Al1 Cu1 O2 [I-42d] by GGA-PBEsol => energy of formation -1.89 eV/atom
K1 O1 Tl1 [R-3m] by LDA => volume 21.0 Å³/atom; vs experiment: K1 O1 Tl1 (C2/m): volume 23.41 Å³/atom (diffraction)